DFT results

Compound; Space group; Case; Functional; Volume [Å³/atom]; observed
C₄H₄AlI₃N₂; P1̄; -; r2SCAN+rVV10; 19.1; -
CsKIn₂Pb₂; P4mm; -; r2SCAN meta-GGA; 38.5; -
TaSb₂BiO₁₀; Cm; at 8 GPa; DFT (PBEsol); 12.9; -
Sn₂HfGe₃Se₁₂; P1; -; MACE-MPA-0 (machine-learned potential); 30.3; -
W₃Mo₄; I4/mmm; -; HSEsol; 15.3; -
CuV₂Si₂; P4/mbm; -; SevenNet-0 (machine-learned potential); 12.5; -
Ti5TaSb2; P-4m2; +1% uniaxial strain along [001]; MACE-MPA-0 (machine-learned potential); 17.7; -
AuCuO; P21/m; +0.5% biaxial strain in the (100) plane; HSE06 hybrid DFT; 15.4; -
Cd₂Hg₄S₃Se₃; P3m1; -; HSE06 hybrid DFT; 27.6; -
La₅LuSb₆; C2/m; -; PET-MAD-S 1.6 (machine-learned potential); 33.7; -
CaGe₄O₉; C2; +1% biaxial strain in the (010) plane; MACE-MPA-0 (machine-learned potential); 12.7; -
LaSc6AlN8; C2/m; -; r2SCAN meta-GGA; 12.1; -
Mg₂Cd₂Zn₃S₇; Cm; -; r2SCAN meta-GGA; 22.0; -
GaB₂; P6/mmm; -; DFT (PBEsol); 9.3; -
Cd₂Ti₂SnO₈; C2/m; -; DFT (PBEsol); 12.5; -
H₄PbNCl₃; R3; -; SCAN+rVV10; 19.0; -
NiZnAs; F4̄3m; -; WC; 14.7; -
Si3C2Sn; P3m1; at 4 GPa; r2SCAN+SOC; 14.8; -
Mg₂Pb₅S₅Se₂; Cm; -; PET-MAD-S 1.6 (machine-learned potential); 25.0; -
TaTiW2Mo2; I4/mmm; -; HSE06 hybrid DFT; 15.9; -
InAlPSb; P3m1; -; revTPSS; 27.1; -
AlGeP; P3m1; -; DFT (PBEsol); 21.3; -
KBiHf₂O₆; R3; -; BEEF-vdW; 14.4; -
BaSbAs; P2₁/m; -; DFT (PBEsol); 31.3; -
L12 Fe3Ga; Pm-3m; -1% uniaxial strain along [110]; OFR2; 11.7; unstrained Fe3Ga (Pm-3m): volume 12.67 Å³/atom (diffraction)
NaLi2Rh3O6; R-3; -; r2SCAN meta-GGA; 10.2; -
ZnSnAsP; I212121; -; r2SCAN meta-GGA; 23.9; -
Mg2Ni3O8; C2/m; -; HSE06 hybrid DFT; 9.6; -
TiNbSn2S8; P2/m; -; r2SCAN+D3(BJ); 21.6; -
V₅W₂; R3̄m; -; HISS; 13.7; -
CrZn3; I4/mmm; spins alternating (100) planes; DFT (PBEsol); 13.6; -
FeRh3Al2; P4/mmm; -; PET-OMat-S (machine-learned potential); 13.5; -